TaNbCN [R3m] was studied in r²SCAN, where its enthalpy of formation equals -0.92 eV atom⁻¹.

Within r²SCAN, CdTe2 [Pa-3] is found to have a bulk modulus B of 43 GPa.

NaTl2CrO4 [Imm2] was studied in r2SCAN+U, where its enthalpy of formation equals -1.50 eV atom⁻¹.

Within r²SCAN, 6H-barium titanate is found to have a mean atomic volume of 13.2 Å³ per atom. In the lab, it shows a volume of 13.21 Å³/atom (296 K, diffraction).

Within r²SCAN, Ca2PtAu [Fm-3m] is found to have an enthalpy of formation of -0.89 eV atom⁻¹.

Within r²SCAN, MgPdHg [P-3m1] is found to have a shear modulus of 18 GPa and a Young's modulus of 50 GPa.

Within HSE06, tin(IV) selenite (Sn(SeO3)2) [P21/c] is found to have a theoretical band gap E_g of 4.95 eV.

Within r²SCAN, LiAg2VO4 [Fdd2] is found to have an enthalpy of formation of -1.59 eV atom⁻¹.